First-principles data

a learned potential, Reuss's bound at 300 K, on a structure that the potential relaxed and DFT didn't predicts that cubic BaRh4Sb12 (space group Im-3) has a MLIP-predicted bulk modulus (Reuss average) at 300 K of 94.1 GPa. r²SCAN predicts that hexagonal Zr2Nb3Al (space group P6_3/mmc) has a volumetric mass density of 6.89 g/cm3, a cohesive energy (E_coh) of 5.87 eV atom⁻¹ and a DOS(E_F) of 1.314 per eV per atom. linear response in PBEsol gives Y2In5Ge (space group Pmmm) an electron-phonon coupling constant λ of 0.38. r2SCAN+rVV10 predicts that Lu3C4I2 (space group C2/m) has a smallest principal plasma frequency ħω_p of 0.45 eV, a total solar absorptance of a smooth, flat surface of 47 %, a negative of the ratio of the real to the imaginary part of the permittivity at 633 nm of 0.87 and a reflectivity at 633 nm of 67 %. r2SCAN+rVV10 gives rhombohedral SrGeN2 (space group R-3m) a calculated minimum direct band gap of 1.38 eV. r²SCAN predicts that LiBeN (space group P4/nmm) has a V/N of 7.2 Å^3/atom. As measured, LiBeN (P21/c) has a volume of 8.58 Å³/atom (diffraction). r²SCAN predicts that monoclinic BaPt2Ga2 (space group P2_1/c) has a volumetric mass density of 9.67 g/cm3, an energy relative to the most stable decomposition products of -57 meV per atom, a cohesive energy (E_coh) of 4.74 eV atom⁻¹ and a DOS(E_F) of 0.38 per eV per atom. r²SCAN gives Mn2Cu4InAl (space group R-3m) a volumetric mass density of 7.61 g/cm3, an energy relative to the most stable decomposition products of 31 meV per atom, a cohesive energy (E_coh) of 3.64 eV atom⁻¹ and a DOS(E_F) of 0.34 per eV per atom. GGA-PBEsol predicts that orthorhombic Ca2ZnP2 (space group Cmc2_1) has a formation enthalpy of -1.02 eV atom⁻¹. GGA-PBEsol gives tetragonal Pt5InP (space group P4/mmm) a λ × mean-squared phonon energy of 44 meV² and an ω_log of 11.5 meV. r2SCAN+rVV10 gives orthorhombic CdZn3O4 (space group Pmn2_1) a volumetric mass density of 6.11 g/cm3, an energy relative to the most stable decomposition products of 33 meV per atom and a cohesive energy (E_coh) of 3.77 eV atom⁻¹. Boltzmann equation in PET-MAD, on a structure that the potential relaxed and DFT didn't gives SrPtRh2O6 (space group C2/m) (temperature: 300) a relative coherence contribution to the lattice thermal conductivity at 300 K (BTE, machine-learned potential) of 1 %, a four-phonon scattering rate normalized to the total rate for heat-carrying phonons at 300 K (BTE with MLP force constants) of 5 % and a phonon MFP at 50% of cumulative κ_L at 300 K from the Boltzmann transport equation with an MLIP of 33.4 nm. r²SCAN predicts that Li2Zn3Mo4N8 (space group P-3m1) has a volumetric mass density of 7.22 g/cm3, an energy relative to the most stable decomposition products of 21 meV per atom and a cohesive energy (E_coh) of 4.53 eV atom⁻¹. r²SCAN gives monoclinic K2NbO3(OH) (space group Cm) a volumetric mass density of 3.63 g/cm3, an energy relative to the most stable decomposition products of 5 meV per atom and a cohesive energy (E_coh) of 5.00 eV atom⁻¹. r²SCAN gives monoclinic Be(OH)F (space group Cc) a calculated minimum direct band gap of 7.12 eV. r²SCAN gives CuSb5S8 (space group P-1) an ε_inf of 11.61. r2SCAN+D4 gives triclinic Th2AsO5F (space group P-1) (remark: without LO-TO splitting) a highest phonon wavenumber at q = 0 (without LO–TO splitting) of 750 cm-1. r²SCAN gives orthorhombic BaAg (space group Pnma) a net spin moment of 0.00 Bohr magnetons per atom. HSE06+D3 gives rhombohedral KSnAs (space group R3m) a calculated minimum direct band gap of 1.45 eV, a volumetric mass density of 4.32 g/cm3 and an energy relative to the most stable decomposition products of 11 meV per atom. r²SCAN gives tetragonal Fe7SnN2 (space group I-42m) a formation enthalpy of 0.03 eV atom⁻¹. a learned potential, quasi-harmonic to first order, on a structure that the potential relaxed and DFT didn't gives V3P (space group Pm-3n) an orientationally averaged coefficient of linear thermal expansion α at 300 K from a machine-learned interatomic potential of 7.6 ppm/K, a mean linear thermal expansion coefficient from 300 to 1000 K predicted by a machine-learning potential of 8.4 ppm/K, a MLIP-predicted mode-averaged Gruneisen parameter at T = 300 K of 1.57, a thermal pressure coefficient αK_T at 300 K (MLIP) of 4.62 MPa/K, a lattice thermal expansion coefficient (1/a)(da/dT) at 300 K with an ML potential of 7.6 ppm/K and a linear thermal expansion coefficient along the b axis at 300 K from a machine-learned potential of 7.6 ppm/K. r2SCAN+rVV10 predicts that tetragonal LuMgSn (space group I4/mmm) has a V/N of 24.1 Å^3/atom. rev-vdW-DF2 gives SnCl3F (space group P63/m) a formation enthalpy of -1.42 eV atom⁻¹. r²SCAN gives tetragonal NaCaSb (space group P4/nmm) a volumetric mass density of 3.49 g/cm3 and a cohesive energy (E_coh) of 2.85 eV atom⁻¹.